Computed values

[HSE06] CuAu-ordered AgInSe2 (P-4m2): cell volume per atom = 28.2 A^3/atom [experiment: AgInSe2 (I-42d): volume = 27.00 Å³/atom (diffraction)]
[PET-OMat-S (machine-learned potential)] orthorhombic Ta3Ag2 (Fmmm, orthorhombic): cell volume per atom = 17.9 A^3/atom
[HSE06] cubic CaPdF6 (Fm-3m, cubic): cell volume per atom = 17.8 A^3/atom [experiment: CaPdF6 (R-3): volume = 14.18 Å³/atom (diffraction)]
[r2SCAN] orthorhombic Cu2GeS3 (Cmc2_1, orthorhombic): cell volume per atom = 18.3 A^3/atom
[r2SCAN] tetragonal SrAg2O2 (I4_1/amd, tetragonal): cell volume per atom = 16.7 A^3/atom
[revTPSS] TiSiO4 (Cmmm): cell volume per atom = 9.3 A^3/atom
[SevenNet-0 (machine-learned potential)] tetragonal TiVGe (P4/nmm, tetragonal): cell volume per atom = 15.2 A^3/atom
[r²SCAN+D4] rock-salt SrO (Fm-3m): cell volume per atom = 17.1 A^3/atom [experiment: volume = 17.18 Å³/atom (diffraction)]
[PBEsol] orthorhombic Sn3O4 (Pbam, orthorhombic): cell volume per atom = 15.9 A^3/atom
[r2SCAN] Zr2AlC MAX phase: cell volume per atom = 17.4 A^3/atom
[PBEsol] hexagonal Zr4SiC2S (P-6m2, hexagonal): cell volume per atom = 15.4 A^3/atom
[HSE06] orthorhombic MoPt2 (Immm, orthorhombic), -2% uniaxial strain along [010]: cell volume per atom = 14.8 A^3/atom [experiment: unstrained MoPt2 (Immm): volume = 15.06 Å³/atom (diffraction)]
[PBEsol] In2GaTe3 (P-3m1), +1% biaxial strain in the (0001) plane: cell volume per atom = 27.8 A^3/atom
[r²SCAN+D3(BJ)-ATM] monoclinic BaHfAs2O8 (C2/m, monoclinic): cell volume per atom = 15.7 A^3/atom
[N12] tetragonal Na2ZnSiSe4 (I-42m, tetragonal): cell volume per atom = 22.2 A^3/atom
[r²SCAN+D4] AgZn2AlS4 (I-42m): cell volume per atom = 20.1 A^3/atom
[PET-OMAD-S (machine-learned potential)] monoclinic ordered V5In0.5Ga0.5 (C2/m, monoclinic), -2% biaxial strain in the (100) plane: cell volume per atom = 13.4 A^3/atom
[LDA] trigonal TiAs2O6H2 (P-3, trigonal): cell volume per atom = 10.9 A^3/atom
[MACE-MPA-0 (machine-learned potential)] cubic Sr4Zr3PbO12 (Im-3m, cubic): cell volume per atom = 15.0 A^3/atom
[r²SCAN+D3(BJ)-ATM] tetragonal Hg2SnGeAs4 (I-4, tetragonal): cell volume per atom = 26.6 A^3/atom
[HSE06] tetragonal Ru2IrSi3 (P4/mmm, tetragonal): cell volume per atom = 12.5 A^3/atom
[HSE06] CuCdGaS3 (Cm), +1.5% biaxial strain in the (001) plane: cell volume per atom = 21.3 A^3/atom
[GFN1-xTB (tight binding)] tetragonal BeTe (P4_2/mnm, tetragonal), +2% uniaxial strain along [110]: cell volume per atom = 22.8 A^3/atom
[LDA] tetragonal ordered Mg0.5Cd0.5O (I-42d, tetragonal): cell volume per atom = 13.6 A^3/atom
[PBEsol] triclinic AgBiW2O8 (P-1, triclinic): cell volume per atom = 13.5 A^3/atom
[r2SCAN] Ti3Nb2Co (P4/mmm): cell volume per atom = 16.0 A^3/atom
[HISS] monoclinic Sc3Tl2InSe6 (C2/m, monoclinic): cell volume per atom = 25.9 A^3/atom
[r2SCAN] rhombohedral Ga3AlBN5 (R3m, rhombohedral): cell volume per atom = 10.1 A^3/atom
[TM] Cu3Au-type MnNi3, +1% uniaxial strain along [001]: cell volume per atom = 11.0 A^3/atom [experiment: unstrained MnNi3 (Pm-3m): volume = 11.60 Å³/atom (diffraction)]
[PBEsol] tetragonal VIr2Zn (P4/mmm, tetragonal), at 4 GPa: cell volume per atom = 13.3 A^3/atom
[HISS+SOC] tetragonal WAl4 (I4/m, tetragonal): cell volume per atom = 15.0 A^3/atom
[PET-OMAD-S+D3(BJ) (machine-learned potential)] BaSiP2O8 (C2/m): cell volume per atom = 12.2 A^3/atom